1. orthorhombic Ca2InMnO5 (Ima2): PBE+U average volume per atom 13.5 A^3/atom
2. fluorite-type NiSi2: GFN1-xTB (tight binding) average volume per atom 15.0 A^3/atom; vs lab value: volume 13.17 Å³/atom (diffraction)
3. cubic PbGe (F-43m): DFT (r2SCAN) average volume per atom 31.7 A^3/atom
4. tetragonal Mn2AuIn (P4/mmm): DFT (PBE) average volume per atom 17.3 A^3/atom
5. monoclinic MgSnZn2O4 (C2/m), P = 12 GPa: DFT (r2SCAN) average volume per atom 10.7 A^3/atom
6. orthorhombic Sr2ZrTiO6 (Amm2), starting from the Amm2 structure: DFT (r2SCAN) average volume per atom 13.3 A^3/atom
7. tetragonal CaPbF4 (P4/nmm): PBE+D3(BJ) average volume per atom 15.8 A^3/atom
8. GeSi3O8 (C2/m): PET-MAD-S 1.6 (machine-learned potential) average volume per atom 8.2 A^3/atom
9. orthorhombic TaWN2 (Pmm2), (001)-plane biaxial strain: +0.75%: MACE-MPA-0 (machine-learned potential) average volume per atom 10.4 A^3/atom
10. Na2CaZrO4 (P-1): MACE-MPA-0+D3(BJ) (machine-learned potential) average volume per atom 13.0 A^3/atom
11. cubic PbSnO3 (Pm-3m), P = 20 GPa: DFT (PBE) average volume per atom 12.6 A^3/atom; vs lab value: PbSnO3 (Fd-3m) at ambient pressure: volume 15.39 Å³/atom (diffraction)
12. tetragonal CaMgTi2O6 (I-42m): DFT (PBEsol) average volume per atom 10.6 A^3/atom
13. C54 TiSi2, P = 2.5 GPa: DFT (PBE) average volume per atom 13.9 A^3/atom; vs lab value: TiSi2 (Fddd) at ambient pressure: volume 14.14 Å³/atom (diffraction)
14. orthorhombic KNaNiF4 (Fmm2), (110)-plane biaxial strain: -2%: DFT (PBE) average volume per atom 14.2 A^3/atom
15. monoclinic Ge11Sn3 (Cm): DFT (PBEsol) average volume per atom 25.2 A^3/atom
16. HfMo2 (Fd-3m): SevenNet-l3i5 (machine-learned potential) average volume per atom 18.2 A^3/atom; vs lab value: volume 17.90 Å³/atom (diffraction)
17. wurtzite InAs: PET-OMat-S+D3(BJ) (machine-learned potential) average volume per atom 28.6 A^3/atom; vs lab value: InAs (F-43m): volume 27.79 Å³/atom (diffraction)
18. TiNiCu (I4mm): EAM (force field) (remark: doubtful: it relaxed to a cell whose proportions differ from the given one's by over 8%) average volume per atom 13.5 A^3/atom
19. trigonal SnGeSi2O8 (P3), (0001)-plane biaxial strain: +2.4%: DFT (PBE) average volume per atom 19.1 A^3/atom
20. monoclinic Zr2NiZnAl2 (C2/m): DFT (PBEsol) average volume per atom 16.5 A^3/atom
21. monoclinic HfO2 (C2/m), (100)-plane biaxial strain: -1.6%: PET-OMAD-S (machine-learned potential) average volume per atom 14.1 A^3/atom; vs lab value: unstrained HfO2 (P21/c): volume 11.53 Å³/atom (diffraction)
22. monoclinic TiHf2VO8 (P2): MACE-MPA-0 (machine-learned potential) average volume per atom 12.9 A^3/atom
23. TiTaCo6 (P4/mmm): SevenNet-l3i5 (machine-learned potential) average volume per atom 11.9 A^3/atom
24. D022 NbAl3 (I4/mmm), P = 6 GPa: DFT (r2SCAN) average volume per atom 15.1 A^3/atom
25. Ag2NiSn (Pm), +1.5% biaxial strain in the (001) plane: DFT (r2SCAN) average volume per atom 17.0 A^3/atom
26. tetragonal Ba2AlVO6 (P4/mmm): DFT (PBE) average volume per atom 12.5 A^3/atom
27. TaIrO4 (P21/c), at 20 GPa: DFT (r2SCAN) average volume per atom 9.7 A^3/atom
28. monoclinic Mg2TiSn3O10 (Cm), (001)-plane biaxial strain: +1.5%: rigid-ion Morse (force field) average volume per atom 12.9 A^3/atom
29. Li2CdSnS4 (I-42m): PET-OMat-S+D3(BJ) (machine-learned potential) average volume per atom 22.0 A^3/atom; vs lab value: Li2CdSnS4 (Pmn21): volume 22.48 Å³/atom (296 K, diffraction)
30. NiPt (Pm-3m), at 1.5 GPa: EAM (force field) average volume per atom 12.2 A^3/atom
31. trigonal InGa3Te4 (P3m1): PBE+D3(BJ) average volume per atom 31.1 A^3/atom
32. trigonal Zr2S3Se (P3m1): optB88-vdW average volume per atom 23.5 A^3/atom